Simulation summary

vdW-DF-cx gives GeSiO₄ (010) (Cmmm, no. 65) (12.4 Å thin film) a conduction band minimum below the vacuum level of 5.98 eV. DFT-PBE predicts that anatase-type zirconia (110) (I4₁/amd, no. 141) (5.7 Å thin film) has a conduction band minimum below the vacuum level of 2.72 eV. In experiments on ZrO2 (phase not stated), the electron affinity is 2.07 eV. DFT-PBEsol gives the (110) surface of Li3Cl2I (I4/mmm) (13.7 Å film) a conduction band minimum below the vacuum level of 1.50 eV. DFT-HSE06 gives a sheet of Ga2TeSe (remark: doubtful) a conduction band minimum below the vacuum level of 3.67 eV. HSE06@PBE predicts that the (110) surface of sodium chloride (NaCl) (8.1 Å thin film) has a conduction band minimum below the vacuum level of 1.79 eV. In experiments on NaCl (Fm-3m), the electron affinity is 0.8 eV (published photoelectric threshold minus luminescence-excitation gap). DFT-PBE gives Ga₃As₂Sb (100) (I-4m2, no. 119) (6.3 Å thin film) a conduction band minimum below the vacuum level of 4.59 eV. r²SCAN+D4 gives rhombohedral perovskite lanthanum aluminate (11-20) (8.0 Å thin film) a conduction band minimum below the vacuum level of 2.06 eV. rev-vdW-DF2 predicts that a sheet of zinc chloride (ZnCl₂) (R-3m, no. 166) (4 monolayers) has a conduction band minimum below the vacuum level of 3.81 eV.